Simulation summary

Q: What does DFT (LDA) give for ZrTiSe4 (space group P2/m)?
A: The electronic DOS in a window of about ±0.2 eV centered on the Fermi energy is 0.232 states/eV per atom.

Q: What does WC give for the (1 0 0) surface of BaFe2PAs (space group I4mm) (t_film = 7.7 Å) (remark: doubtful)?
A: The E_vac − EF is 3.39 eV.

Q: What does DFT-PBEsol give for the (1 1 0) surface of Pd2GeSi (space group P4/mmm) (t_film = 6.5 Å) (remark: doubtful)?
A: The electronic DOS in a window of about ±0.2 eV centered on the Fermi energy is 0.431 states/eV per atom.

Q: What does PW91+SOC give for the (0001) surface of Te (space group P3_121) (t_film = 6.0 Å)?
A: The ionization potential is 5.63 eV.
When Te (P3121) is measured, the ionisation energy is 4.9 eV (sum of gap and electron affinity).

Q: What does WC give for the (010) surface of Ti2N2O (space group Cmc21) (9.0 Å film) (remark: doubtful: it includes the strain energy of another functional's geometry)?
A: The surface energy per unit area is 1.45 J/m².

Q: What does DFT-PBEsol give for the (100) surface of CrTaO4 (space group Pmn21) (6.1 Å film)?
A: The surface energy per unit area is 1.17 J/m².

Q: What does r²SCAN+rVV10 give for a Mn_Mo center in NbMoAl10 (space group R-3) (1 in every 4 substituted)?
A: The electronic DOS in a window of about ±0.4 eV centered on the Fermi energy is 0.228 states/eV per atom and the spin polarisation near the Fermi level is -0.44 %.

Q: What does SCAN give for a two-dimensional (2D) nanosheet of B6C3SeS2 (remark: doubtful)?
A: The ionization potential is 4.86 eV.

Task: estimate the DFT-PBEsol result for hexagonal K3Sb.
Answer: V/N 41.9 Å^3/atom
As measured, K3Sb (P63/mmc) has a volume of 42.02 Å³/atom (diffraction).

Task: estimate the DFT-HSE06 result for the (0 1 0) surface of KNO3 phase IV (space group Pnma) (t_film = 5.3 Å).
Answer: ionization potential 7.42 eV

Task: estimate the HSE03 result for GeSb2Se4 (space group R3m).
Answer: calculated lowest direct bandgap 0.296 eV

Q: What does DFT-PBE give for β-Sn (space group I41/amd)?
A: The electronic DOS in a window of about ±0.4 eV centered on the Fermi energy is 0.493 states/eV per atom.

Q: What does DFT-PBEsol give for a Ga_Cd (q = 0) center in spinel CdGa2O4 (pure-element reservoirs, 28-atom supercell)?
A: The defect formation energy is -0.63 eV.

Task: estimate the DFT-r2SCAN result for Cd6SeS5 (space group Cm).
Answer: electron effective mass 0.14 mₑ

Task: estimate the PW91 result for a (11-20) film of MgLu (about 10 Å thick, with Sc for the outermost Lu).
Answer: electronic DOS in a window of about ±0.2 eV centered on the Fermi energy 1.577 states/eV per atom

Q: What does DFT-HSE06 give for a two-dimensional (2D) nanosheet of rucklidgeite (PbBi2Te4) (layer number N = 1)?
A: The ionization potential is 5.73 eV.